1. CuRbS2SeTi in P21/m: r²SCAN atomic volume 23.0 Å^3/atom
2. In8NiY2 in P4/mmm: r²SCAN atomic volume 23.0 Å^3/atom
3. Cs3KCu2As2 in Pm: r²SCAN+rVV10 atomic volume 32.2 Å^3/atom
4. CRu2Si2Sr2 in C2/m: r²SCAN atomic volume 19.9 Å^3/atom
5. Cs2PbV2O7 in R-3m: r²SCAN atomic volume 22.0 Å^3/atom
6. TiW5 in Cmmm: r²SCAN atomic volume 15.8 Å^3/atom
7. IrNi2Rh3 in P4/mmm: r²SCAN atomic volume 12.9 Å^3/atom
8. AuCuGa2Y in P4/nmm: r²SCAN atomic volume 18.0 Å^3/atom
9. RbNa3WO5 in C2/m: r²SCAN atomic volume 15.1 Å^3/atom
10. Sr2Au4GeSi3 in P-4m2: r²SCAN atomic volume 20.4 Å^3/atom
11. Rb4RuH6 in R-3c: r²SCAN atomic volume 19.9 Å^3/atom
12. Ga3Hf2Pd2 in C2/m: r²SCAN atomic volume 16.7 Å^3/atom
13. Li2PaSe4Y in P2/m: r²SCAN atomic volume 23.4 Å^3/atom
14. heterosite iron phosphate: r²SCAN+U atomic volume 11.1 Å^3/atom [observed: volume = 11.32 Å³/atom (diffraction)]
15. F6Fr2NaTl in Fm-3m: r²SCAN atomic volume 18.9 Å^3/atom
16. BiH3Pu3 in Pm-3n: r²SCAN atomic volume 18.5 Å^3/atom
17. Ba3O9PuU2 in C2/m: r²SCAN+U atomic volume 17.5 Å^3/atom
18. Ba2O6OsPb in P-1: r²SCAN atomic volume 15.9 Å^3/atom
19. As3Ra in C2/m: r²SCAN+rVV10 atomic volume 29.0 Å^3/atom
20. GeIr4SnZn2 in P4/mmm: r²SCAN atomic volume 14.5 Å^3/atom
21. Al3Rh4Y in R-3m: r²SCAN atomic volume 15.0 Å^3/atom
22. C2Hf3Si in P63/mmc: r²SCAN atomic volume 14.5 Å^3/atom
23. HgMnTc2O8 in P-3m1: r²SCAN+U+rVV10 atomic volume 18.3 Å^3/atom
24. La8CoIrPd2 in P2/m: r²SCAN atomic volume 31.7 Å^3/atom